compound, symmetry, system, experiment, theory, remark, result
Sc2InGaO6, #146, "neutral interstitial oxygen (O_{i}), 40-atom supercell, referenced to the pure elements", -, GGA-PBEsol, -, E_form 1.52 eV
PtPdSi, #12, "(100) facet, film thickness 13.1 Å", -, SevenNet-l3i5 (machine-learned potential), doubtful, surface energy σ 1.16 J/m2
Ga2TeSe, #156, "two-dimensional crystal, 1 layer thick", -, DFT-LDA, doubtful, E_vac − E_CBM 4.31 eV
hexagonal diamond (C), -, -, volume 5.56 Å³/atom (diffraction), GGA-PBE, -, atomic volume 5.7 Å3/atom
MgCdZnO3, #1, "nitrogen-on-oxygen substitution (N_{O}) (next to 1 Cd and 3 Mg), on 1 of 12 sublattice sites", -, GGA-PBEsol, -, energy of substitution 5.40 eV
pyrite-type MgTe2, -, "(111) facet, film thickness 4.1 Å", -, LAK, -, workfunction 4.69 eV
LiTaO3, #63, "(010) facet, film thickness 11.3 Å", -, GGA-PBEsol, -, average nearest-neighbor distance 1.876 Å; film thickness (nucleus to nucleus) 9.778 Å; min. internuclear distance 1.784 Å
TiPI, #156, "two-dimensional crystal, 1 layer thick", -, DFT-LDA, -, E_f -0.73 eV/atom
Sn3ZnO4, #25, "two-dimensional crystal, 2-layer stack", -, r²SCAN+D3(BJ), -, CBM effective mass 0.70 mₑ
chalcopyrite ZnSnP2, -, -, -, rev-vdW-DF2, -, highest Γ-point phonon frequency of the simulation cell 334.9 1/cm
In2NP, #156, "(11-20) facet, film thickness 7.8 Å", -, HSE, -, E_vac − E_CBM 4.44 eV
Hf4S5Se3, #8, "two-dimensional crystal, 2-layer stack", -, HSE06@PBE, -, valence band maximum below the vacuum level 6.41 eV
Ge2Si3, R-3m, "neutral Ge vacancy (site 2 of 2), 30-atom cell", -, GGA-PBEsol, -, average nearest-neighbor outward relaxation at the defect site -0.390 Å; maximum atomic displacement in the host lattice 0.691 Å
Sn5SiGe6, #157, -, -, GGA-PBEsol, -, polycrystalline longitudinal sound velocity 4.327 km/s; isotropic aggregate VS 2.495 km/s; elastic Debye temperature θD 274.4 K
GeSiO4, #65, "(010) facet, film thickness 9.2 Å", -, HSE06@PBE, -, calculated band gap 3.90 eV
rock-salt BaSe, -, "(110) facet, film thickness 6.9 Å", "BaSe (cubic, Fm-3m): ionisation energy 4.7 eV (298 K, photoelectric threshold)", SCAN, -, valence band maximum below the vacuum level 3.65 eV
Al2PAs, #156, -, -, GFN1-xTB (tight binding), -, atomic volume 21.4 Å3/atom
Ge2N2O, #36, "(010) facet, film thickness 11.6 Å", -, HSE06@PBE, -, calculated band gap 3.06 eV
beta-Si3N4, -, "(0001) facet, film thickness 5.8 Å", bulk Si3N4 (amorphous): band gap 5.0 eV (stoichiometric), rVV10, -, calculated band gap 2.27 eV
Zn3SSeTe, #156, -, -, MACE-MPA-0 (machine-learned potential), -, lowest optical phonon frequency at Γ (imaginary shown as negative) 40.96 1/cm
TiSiN2O, #9, "(010) facet, film thickness 5.8 Å", -, r²SCAN, doubtful: it includes the strain energy of another functional's geometry, surface energy σ 1.66 J/m2
CoNiAl2, -, "(110)-oriented film, film thickness ~8 Å", -, BLYP, -, workfunction 4.42 eV
In6Ga2Se5S3, P3m1, -, -, MACE-MPA-0+D3(BJ) (machine-learned potential), -, E_f -0.55 eV/atom
TiMoSi4, #22, "(110) facet, film thickness 6.1 Å", -, GGA-PBEsol, -, electronic density of states near the Fermi level (within about 0.2 eV) 0.617 states/eV per atom